DFT results

With RPBE, we obtain for Sr7PtSn8O24 [P4mm] (compare: mixture) a volume in RPBE of 14.30 Å³ per atom and a formation energy in RPBE of -1.832 eV per atom.
With RPBE, we obtain for PtTa7B8 [Pmmn, #59] (compare: mixture) a volume in RPBE of 11.38 Å³ per atom and a formation energy in RPBE of -0.771 eV per atom.
With RPBE, we obtain for CaScS2 [R-3m] (compare: mixture) a volume in RPBE of 20.78 Å³ per atom and a formation energy in RPBE of -1.874 eV per atom.
Calculations on AlHf2N MAX phase [P6_3/mmc, #194] (compare: mixture) with RPBE yield a volume in RPBE of 16.15 Å³ per atom and a formation energy in RPBE of -0.951 eV per atom.
With RPBE, we obtain for RhTe2 [Pa-3] (compare: structure) a volume in RPBE of 23.72 Å³ per atom and a formation energy in RPBE of -0.336 eV per atom. Experiment gives it a volume of 22.27 Å³/atom (diffraction).
Calculations on Lu14Si14O47 [Cm, #8] (compare: mixture) with RPBE yield a volume in RPBE of 13.46 Å³ per atom and a formation energy in RPBE of -2.957 eV per atom.
With RPBE, we obtain for HfCa2O4 [Pmc2_1, #26] (compare: mixture) a volume in RPBE of 14.53 Å³ per atom and a formation energy in RPBE of -3.016 eV per atom.
With RPBE, we obtain for Zr12Cs4C9O6 [P-3, #147] (compare: mixture) a volume in RPBE of 27.44 Å³ per atom and a formation energy in RPBE of -1.409 eV per atom.
Calculations on PbB2O4 [Pbcn] (compare: mixture) with RPBE yield a volume in RPBE of 14.00 Å³ per atom and a formation energy in RPBE of -1.981 eV per atom. In the lab, PbB2O4 (phase not stated) shows a formation enthalpy of -372 kcal/mol, or -2.305 eV/atom (298 K).
Calculations on InLu2Si2 [P4/mbm, #127] (compare: mixture) with RPBE yield a volume in RPBE of 21.19 Å³ per atom and a formation energy in RPBE of -0.541 eV per atom.
Calculations on AlZr2N MAX phase (compare: mixture) with RPBE yield a volume in RPBE of 16.78 Å³ per atom and a formation energy in RPBE of -1.008 eV per atom.
With RPBE, we obtain for Ba23Sr6ZnO30 [P1] (compare: mixture) a volume in RPBE of 21.54 Å³ per atom and a formation energy in RPBE of -2.343 eV per atom.
With RPBE, we obtain for Ta8CuAu3 [Pmmm] (compare: mixture) a volume in RPBE of 17.84 Å³ per atom and a formation energy in RPBE of -0.063 eV per atom.
With RPBE, we obtain for YAl2 [I41/amd] (compare: structure) a volume in RPBE of 23.21 Å³ per atom and a formation energy in RPBE of -0.411 eV per atom. When YAl2 (Fd-3m) is measured, the formation enthalpy is -160.4 kJ/mol, or -0.5542 eV/atom (Calvet calorimetry).
With RPBE, we obtain for Zr6Y2SrN9 [C2/m, #12] (compare: mixture) a volume in RPBE of 13.36 Å³ per atom and a formation energy in RPBE of -1.446 eV per atom.
Calculations on HgPbK2S4 [I-42m, #121] (compare: mixture) with RPBE yield a volume in RPBE of 30.29 Å³ per atom and a formation energy in RPBE of -0.508 eV per atom.
Calculations on Sc16Zn7RaO32 [P-43m, #215] (compare: mixture) with RPBE yield a volume in RPBE of 12.98 Å³ per atom and a formation energy in RPBE of -2.767 eV per atom.
With RPBE, we obtain for AlPtNb [F-43m, #216] (compare: mixture) a volume in RPBE of 18.94 Å³ per atom and a formation energy in RPBE of -0.692 eV per atom.
With RPBE, we obtain for LuScO2 [R-3m] (compare: mixture) a volume in RPBE of 16.63 Å³ per atom and a formation energy in RPBE of -2.731 eV per atom.
With RPBE, we obtain for AlMnZr [Imma, #74] (compare: structure) a volume in RPBE of 17.02 Å³ per atom, a formation energy in RPBE of -0.360 eV per atom and a largest moment on an atom in RPBE of 2.48 μB.
Calculations on CoHf2 [Fd-3m, #227] (compare: mixture) with RPBE yield a volume in RPBE of 18.61 Å³ per atom and a formation energy in RPBE of -0.265 eV per atom.
With RPBE, we obtain for V3NbO10 [P2_1, #4] (compare: mixture) a volume in RPBE of 16.86 Å³ per atom and a formation energy in RPBE of -2.311 eV per atom.
With RPBE, we obtain for Y3Si2 [R-3] (compare: mixture) a volume in RPBE of 25.58 Å³ per atom and a formation energy in RPBE of -0.684 eV per atom.
Calculations on orthorhombic CuGeO3 (compare: mixture) with RPBE yield a volume in RPBE of 18.20 Å³ per atom, a formation energy in RPBE of -1.074 eV per atom and a largest moment on an atom in RPBE of 0.56 μB. Experimentally, it has a volume of 11.95 Å³/atom (diffraction).
Calculations on Ta2Sc5N5 [I4/mmm, #139] (compare: mixture) with RPBE yield a volume in RPBE of 13.20 Å³ per atom and a formation energy in RPBE of -1.362 eV per atom.
Calculations on Ni2UP2 [I4/mmm, #139] (compare: structure) with RPBE yield a volume in RPBE of 14.50 Å³ per atom, a formation energy in RPBE of -0.760 eV per atom and a largest moment on an atom in RPBE of 1.68 μB.
With RPBE, we obtain for α-TiO [C2/m] (compare: structure) a volume in RPBE of 11.12 Å³ per atom, a formation energy in RPBE of -2.334 eV per atom and a largest moment on an atom in RPBE of 0.00 μB. Measurements on TiO (C2/m) find a volume of 10.80 Å³/atom (diffraction) and a formation enthalpy of -542.6 kJ/mol (298 K, Kubaschewski thermochemical tables).
Calculations on OsSc2 [I4/mmm, #139] (compare: mixture) with RPBE yield a volume in RPBE of 20.90 Å³ per atom and a formation energy in RPBE of -0.376 eV per atom.
With RPBE, we obtain for BeSiP2 [I-42d] (compare: mixture) a volume in RPBE of 17.19 Å³ per atom and a formation energy in RPBE of -0.378 eV per atom.
Calculations on Ta2MgO6 [P321, #150] (compare: structure) with RPBE yield a volume in RPBE of 12.17 Å³ per atom and a formation energy in RPBE of -2.677 eV per atom. Experimentally, Ta2MgO6 (P42/mnm) has a volume of 11.38 Å³/atom (diffraction).
Calculations on GeSiO4 [C2/c, #15] (compare: mixture) with RPBE yield a volume in RPBE of 13.12 Å³ per atom and a formation energy in RPBE of -1.993 eV per atom.
Calculations on Sn16OTe15 [Im-3m, #229] (compare: mixture) with RPBE yield a volume in RPBE of 32.95 Å³ per atom and a formation energy in RPBE of -0.244 eV per atom.